First-principles data

Crystal; Space group; System; Functional; Result; expt.
N1 Nb1; I41md; -; DFT-PBE; "elastic tensor component C33 610.3 GPa; elastic tensor component C44 210.9 GPa; polycrystalline Poisson's ratio ν (Hill average) 0.203; aggregate compressional wave velocity VP 8.772 km s⁻¹; shear sound speed (polycrystalline) 5.357 km s⁻¹; Debye temperature derived from elastic moduli 793.3 K"; "N1 Nb1 (hexagonal epsilon-N1 Nb1, P63/mmc): Poisson's ratio 0.272 (ceramic, 300 K, ultrasonic interferometry), longitudinal speed of sound 8.77 km/s (ceramic, 300 K, ultrasonic interferometry), transverse speed of sound 4.91 km/s (ceramic, 300 K, ultrasonic interferometry); N1 Nb1 (phase not stated): Debye temperature 309 K"
TaSi4C5; R3m; -; GFN1-xTB (tight binding); "elastic tensor component C33 381.8 GPa; elastic tensor component C44 69.48 GPa"; -
Cd1 Pd1 Y1; P-62m; -; DFT-PBEsol; "elastic tensor component C33 96.68 GPa; elastic tensor component C44 35.09 GPa; polycrystalline Poisson's ratio ν (Hill average) 0.380; aggregate compressional wave velocity VP 3.929 km s⁻¹; shear sound speed (polycrystalline) 1.728 km s⁻¹; Debye temperature derived from elastic moduli 210.8 K"; -
KLiTa2O6; R3; -; DFT-PBEsol; "elastic tensor component C33 39.66 GPa; elastic tensor component C44 12.01 GPa; polycrystalline Poisson's ratio ν (Hill average) 0.291; aggregate compressional wave velocity VP 4.029 km s⁻¹; shear sound speed (polycrystalline) 2.188 km s⁻¹; Debye temperature derived from elastic moduli 294.2 K"; -
Au2 Th1; P6/mmm; P = 3 GPa; DFT-PBEsol; "elastic tensor component C33 140.3 GPa; elastic tensor component C44 41.07 GPa; polycrystalline Poisson's ratio ν (Hill average) 0.346; aggregate compressional wave velocity VP 3.509 km s⁻¹; shear sound speed (polycrystalline) 1.704 km s⁻¹; Debye temperature derived from elastic moduli 205.5 K"; -
Pb1 Se2 Sr1; R-3m; at the lattice parameters of CaPbSe2; DFT (LDA); "elastic tensor component C33 104.6 GPa; elastic tensor component C44 63.54 GPa; polycrystalline Poisson's ratio ν (Hill average) 0.303; aggregate compressional wave velocity VP 4.155 km s⁻¹; shear sound speed (polycrystalline) 2.210 km s⁻¹; Debye temperature derived from elastic moduli 246.4 K"; -
As1 C1 Cs1 Y2; P4mm; -; DFT-PBE; "elastic tensor component C33 27.20 GPa; elastic tensor component C44 3.59 GPa"; -
Al6 Ta1 W1; P4/mmm; -; DFT-PBEsol; "elastic tensor component C33 288.4 GPa; elastic tensor component C44 108.0 GPa; polycrystalline Poisson's ratio ν (Hill average) 0.242; aggregate compressional wave velocity VP 6.098 km s⁻¹; shear sound speed (polycrystalline) 3.560 km s⁻¹; Debye temperature derived from elastic moduli 474.2 K"; -
PbGe11; P3m1; -; GFN1-xTB (tight binding); "elastic tensor component C33 114.2 GPa; elastic tensor component C44 23.10 GPa; polycrystalline Poisson's ratio ν (Hill average) 0.327; aggregate compressional wave velocity VP 4.233 km s⁻¹; shear sound speed (polycrystalline) 2.146 km s⁻¹; Debye temperature derived from elastic moduli 243.2 K"; -
AgCuBr2; P3m1; -; GFN1-xTB (tight binding); "elastic tensor component C33 69.07 GPa; elastic tensor component C44 5.49 GPa"; -
Se; P3121; -; r2SCAN+rVV10; "elastic tensor component C33 90.30 GPa; elastic tensor component C44 22.83 GPa"; C33 74.1 GPa (hexagonal, single crystal, 300 K), C44 14.9 GPa (hexagonal, single crystal, 300 K)
TaNbRu2; P4/mmm; -; DFT-PBE; "elastic tensor component C33 330.4 GPa; elastic tensor component C44 73.64 GPa; polycrystalline Poisson's ratio ν (Hill average) 0.343; aggregate compressional wave velocity VP 5.299 km s⁻¹; shear sound speed (polycrystalline) 2.591 km s⁻¹; Debye temperature derived from elastic moduli 343.3 K"; -